Simulation summary

MoSeTe in Pm, 2D form, layer number N = 1 by PBE+D3(BJ) -> cleavage energy Ecl 0.5 J/m^2
TiNiSi4 in P4/mmm by PBEsol -> N(E) within ~0.2 eV of EF 0.358 states/eV per atom, Hill-averaged shear modulus GH 99.78 GPa, Young's modulus (Voigt–Reuss–Hill average) 244.7 GPa, c11 245.2 GPa, c12 92.19 GPa, c13 99.75 GPa
Sn2GeSi in Pmm2 by LDA -> unit-cell edge length a 4.190 Å, cell parameter along the b axis 4.250 Å, lattice parameter c 6.044 Å, ρ_calc 5.217 g/cm3, average nearest-neighbor distance 2.528 Å, average nearest-neighbor distance around Sn (CN = 4) 2.670 Å
LaAu(010) surface in Cmcm, 17.0 Å thick film by r2SCAN -> N(E) within ~0.2 eV of EF 0.827 states/eV per atom
GaAl2PAs2 in I-4m2, (100) surface, 8.0 Å film by HSE06@PBE -> valence band maximum below the vacuum level 5.7 eV
hafnium dioxide (HfO2) in Pca21 by r2SCAN -> cell volume per atom 11 Å³ per atom; vs experiment: HfO2 (P21/c): volume = 11.53 Å³/atom (diffraction)
tin monophosphide (SnP) in P-3m1 by PBE -> E_f 0.0 eV atom⁻¹
ScBN2 in Pmc21 by MACE-MPA-0 (machine-learned potential) -> cell volume per atom 10 Å³ per atom
MoCo2B4 in Immm, (001) surface, 18.5 Å film by PW91 -> E_vac − EF 4.8 eV
NiCu(100) surface in C2/m, 12.1 Å thick film by vdW-DF-C09 (remark: doubtful: it includes the strain energy of another functional's geometry) -> surface energy per unit area 2.4 J/m^2
SrHfO3 in Pnma, (100) surface, 5.8 Å film by PBEsol -> surface energy per unit area 1.2 J/m^2
delta′-dititanium nitride, neutral hydrogen interstitial (H(i)), 30-atom host supercell by PBE -> N(E) within ~0.4 eV of EF 0.500 states/eV per atom
Ta2NbC3 in Immm, (001) surface, 9.5 Å film by PET-OMat-S (machine-learned potential) -> surface energy per unit area 2.9 J/m^2
beta-trisilicon tetranitride, neutral nitrogen vacancy defect (Vac(N)) (site 1 of 2), 28-atom host supercell by mBJ (remark: doubtful) -> net μ_spin per cell 1 μ_B
Al2NP(11-20) surface in P3m1, 8.7 Å thick film by LAK (remark: doubtful: it includes the strain energy of another functional's geometry) -> surface energy per unit area 0.4 J/m^2
Al3AsPSb in C2221 by PBE0 -> computed band gap 2.4 eV
Ba3N in P-31m, neutral barium vacancy defect (Vac(Ba)), 24-atom simulation cell, Ba-rich chemical potentials by r2SCAN+D4 (remark: doubtful: it includes the strain energy of another functional's geometry) -> formation energy 0.9 eV
tetrasodium orthosilicate (Na4SiO4) in P-1, neutral sodium vacancy defect (Vac(Na)) (site 1 of 4), relative to the pure elements, supercell of 36 atoms by MACE-MPA-0 (machine-learned potential) -> formation energy 2.6 eV
ordered InP0.2As0.8 in Cm, tellurium-for-arsenic substitution (Te(As)) (site 1 of 4), on 1 of 12 sublattice sites by PBE (remark: doubtful: it includes the strain energy of another functional's geometry) -> energy of substitution 0.2 eV
Co3Ni5Ge5Si3 in Pm by PW91 (remark: doubtful: it includes the strain energy of another functional's geometry) -> E_f -0.4 eV atom⁻¹
ordered Sb2Se1.5Te1.5 in Pmn21, 2D form, layer number N = 1 by PBE+D3(BJ) -> computed lowest direct bandgap 0.466 eV
Zr3Mn8Al in P3m1 by PBEsol -> N(E) within ~0.4 eV of EF 1.232 states/eV per atom
KSbS2 in C2/c, neutral sulfur on the antimony site (S(Sb)), 32-atom host supercell by SCAN -> net μ_spin per cell 1 μ_B, maximum site-projected spin moment 0.313 μ_B
Ga3P2As in P3m1 by MS2 -> computed largest Eg near the Fermi energy 1.616 eV, computed E_LUMO − E_HOMO 1.616 eV
ordered RuGe0.5Si0.5 in P21, rhodium-for-ruthenium substitution (Rh(Ru)) (next to 3 Ge, 6 Ru and 4 Si), on 1 of 16 sublattice sites by r2SCAN -> computed E_LUMO − E_HOMO 0.000 eV
rock-salt scandium mononitride in Fm-3m by PET-OMAD-S (machine-learned potential) -> polycrystalline longitudinal sound velocity 9.687 km/s, polycrystalline transverse sound velocity 6.107 km/s, Debye temperature from elastic constants 896.1 K; vs experiment: Debye temperature = 721 K
AgMg2GaS4 in Pmn21 by PBEsol (remark: doubtful) -> directionally averaged hole effective mass (harmonic mean) 0.779 mₑ
TaTi3Si4 in Pmmm, aluminum-for-silicon substitution (Al(Si)) (site 1 of 2), on 1 of 16 sublattice sites by SCAN -> N(E) within ~0.4 eV of EF 0.525 states/eV per atom
ordered Ge1.5Si1.5N4 in Pm, neutral nitrogen vacancy defect (Vac(N)) (site 6 of 8), relative to the pure elements, supercell of 28 atoms by PET-OMat-S (machine-learned potential) -> formation energy 4.1 eV
α-silver difluoride, 2D form, layer number N = 1 by PBE+D3(BJ) -> E_f -1.0 eV atom⁻¹
CoCu2Al3 in P4/mmm by LDA -> N(E) within ~0.4 eV of EF 0.338 states/eV per atom, spin polarisation of the electronic states near the Fermi level -7.14 %, maximum site-projected spin moment 0.490 μ_B
zinc-blende cadmium(II) selenide(110) surface, 12.9 Å thick film by HSE06@PBE -> computed lowest direct bandgap 1.916 eV; vs experiment: bulk CdSe (sphalerite, F-43m): band gap = 1.7 eV (300 K, direct)